Calculated properties

Crystal; Theory; Mean atomic volume [Å³/atom]; lab value
FeB-type hafnium monosilicide; r2SCAN; 16.9; volume = 16.97 Å³/atom (diffraction)